{"compound": "Ni", "space_group": "I4/mmm", "method": "CHGNet 0.3.0 (machine-learned potential)", "volume [Å³ per atom]": 11, "measured": "Ni (Fm-3m): volume = 10.94 Å³/atom (293 K, diffraction)"}
{"compound": "La2Ru3CoPb4", "space_group": "P-4m2", "method": "PBEsol", "volume [Å³ per atom]": 23}
{"compound": "η2-AlCu", "system": "+2.25% biaxial strain parallel to (001)", "method": "r2SCAN", "volume [Å³ per atom]": 14, "measured": "unstrained AlCu (C2/m): volume = 14.03 Å³/atom (diffraction)"}
{"compound": "ScVSb", "space_group": "I4/mmm", "method": "r2SCAN", "volume [Å³ per atom]": 19}
{"compound": "Sn2Ge2SSe3", "space_group": "I4/mmm", "system": "at 4 GPa", "method": "SCAN", "volume [Å³ per atom]": 23}
{"compound": "Mn2Al3Ga3", "space_group": "C222", "system": "-2.4% biaxial strain in the (001) plane", "method": "HSE06", "remark": "doubtful", "volume [Å³ per atom]": 16}
{"compound": "Br", "space_group": "Cmce", "method": "r2SCAN+rVV10", "volume [Å³ per atom]": 31, "measured": "volume = 31.89 Å³/atom (5 K, diffraction)"}
{"compound": "A15 Mo3Pt", "system": "at 20 GPa", "method": "PBEsol", "volume [Å³ per atom]": 14, "measured": "Mo3Pt (Pm-3n) at ambient pressure: volume = 15.50 Å³/atom (diffraction)"}
{"compound": "CaSn4Se5", "space_group": "R-3m", "method": "PBEsol", "volume [Å³ per atom]": 26}
{"compound": "C12H4Cl4S4", "space_group": "P21/c", "system": "at 4 GPa", "method": "HSE06+D3(BJ)", "volume [Å³ per atom]": 12, "measured": "C12H4Cl4S4 (P21/c) at ambient pressure: volume = 14.94 Å³/atom (123 K, diffraction)"}
{"compound": "BiSeBr", "space_group": "P21/m", "method": "LDA", "volume [Å³ per atom]": 30}
{"compound": "SnPSe2", "space_group": "P21/m", "method": "SevenNet-l3i5 (machine-learned potential)", "volume [Å³ per atom]": 27}
{"compound": "SnGe3Se3Te", "space_group": "Amm2", "system": "-1% biaxial strain in the (100) plane", "method": "SevenNet-l3i5 (machine-learned potential)", "volume [Å³ per atom]": 26}
{"compound": "pyrochlore-type La2Zr2O7", "method": "r2SCAN", "volume [Å³ per atom]": 14, "measured": "volume = 14.26 Å³/atom (diffraction)"}
{"compound": "Zr3TiO8", "space_group": "P-43m", "system": "at 7.5 GPa", "method": "PET-OMAD-S (machine-learned potential)", "volume [Å³ per atom]": 10}
{"compound": "HfFe2In", "space_group": "P4/mmm", "method": "MS0", "remark": "doubtful", "volume [Å³ per atom]": 16}
{"compound": "C2As2F12N2Te4", "space_group": "P21/c", "system": "at 2 GPa", "method": "rVV10", "volume [Å³ per atom]": 17}
{"compound": "AuPb", "space_group": "P63/mmc", "method": "r2SCAN+SOC", "volume [Å³ per atom]": 25}
{"compound": "antiperovskite Sr3SnO", "method": "AM05", "volume [Å³ per atom]": 27}
{"compound": "C6H11NO2", "space_group": "P-1", "system": "under uniaxial strain of +1% in the [010] direction", "method": "r2SCAN+D3(BJ)-ATM", "volume [Å³ per atom]": 8, "measured": "unstrained C6H11NO2 (P-1): volume = 8.07 Å³/atom (293 K, diffraction)"}
{"compound": "LiTaO3", "space_group": "Pm-3m", "method": "r2SCAN", "volume [Å³ per atom]": 12, "measured": "LiTaO3 (R3c): volume = 10.57 Å³/atom (293 K, diffraction)"}
{"compound": "Ni2MnSb", "space_group": "Pm-3m", "system": "-1.2% biaxial strain parallel to (001)", "method": "MACE-MPA-0 (machine-learned potential)", "volume [Å³ per atom]": 14, "measured": "unstrained Ni2MnSb (Fm-3m): volume = 13.50 Å³/atom (diffraction)"}
{"compound": "ZrW2TiC4", "space_group": "C2/m", "method": "PBEsol", "volume [Å³ per atom]": 11}
{"compound": "SbS2", "space_group": "C2/m", "system": "+3% biaxial strain parallel to (001)", "method": "SevenNet-l3i5+D3(BJ) (machine-learned potential)", "volume [Å³ per atom]": 23}
{"compound": "C6H2B2Cl2O4", "space_group": "P-1", "method": "r2SCAN+D4", "volume [Å³ per atom]": 13, "measured": "volume = 13.04 Å³/atom (100 K, diffraction)"}
{"compound": "Li3Ge", "space_group": "Fm-3m", "method": "PBEsol", "volume [Å³ per atom]": 15}
{"compound": "Zn2SiO4 phase II", "system": "at 5 GPa", "method": "HSE06", "volume [Å³ per atom]": 11, "measured": "Zn2SiO4 (R-3) at ambient pressure: volume = 12.42 Å³/atom (diffraction)"}
{"compound": "Sc4NO3", "space_group": "Pm-3m", "method": "PBEsol", "volume [Å³ per atom]": 11}
{"compound": "As4SO7", "space_group": "P-1", "method": "rev-vdW-DF2", "volume [Å³ per atom]": 16}
{"compound": "YSb2", "space_group": "P4/nmm", "method": "PBEsol", "volume [Å³ per atom]": 27}
{"compound": "Ag7Cu3", "space_group": "C2/m", "system": "at 8 GPa", "method": "EAM (force field)", "volume [Å³ per atom]": 15}
{"compound": "ZnGeO3", "space_group": "Amm2", "method": "SOGGA", "volume [Å³ per atom]": 14}